crystal & space group & system & functional & remark & ionization potential (IP) [eV] & lab value \\
\hline
ordered Cd$_{0.8}$Hg$_{0.2}$O & C2/m & (100) surface plane, 4.8-Å-thick slab & r2SCAN+D3(BJ) & - & 4.67 & - \\
Ba$_{2}$ThCu$_{2}$S$_{5}$ & C2/m & (010) surface plane, 4.1-Å-thick slab & DFT-PBEsol & - & 4.09 & - \\
AlBNP & P3m1 & (11-20) surface, 9.5 Å film & DFT-PBEsol & - & 5.05 & - \\
SrAgBi & P4/nmm & (001) surface plane, 7.5-Å-thick slab & r2SCAN+D3(BJ) & - & 2.38 & - \\
In2Ga2N3As & Cm & (010) surface, 5.1 Å film & hybrid DFT (HSE06) & - & 5.52 & - \\
Bi$_{2}$Sb$_{2}$S$_{3}$Te$_{3}$ & - & Va$_{\mathrm{Te}}^{×}$ (6-fold site) in a sheet, supercell size: 20 atoms & DFT-PBEsol & - & 4.73 & - \\
CsLaTe$_{2}$ & R$\bar{3}$m & (11$\bar{2}$0) surface plane, 14.1-Å-thick slab & HSEsol & - & 4.64 & - \\
3R-WS2 & R3m & sheet, 3 layers & HSEsol & doubtful & 5.64 & WS2 (R3m): ionisation energy 5.74 eV (film, 1 layer) \\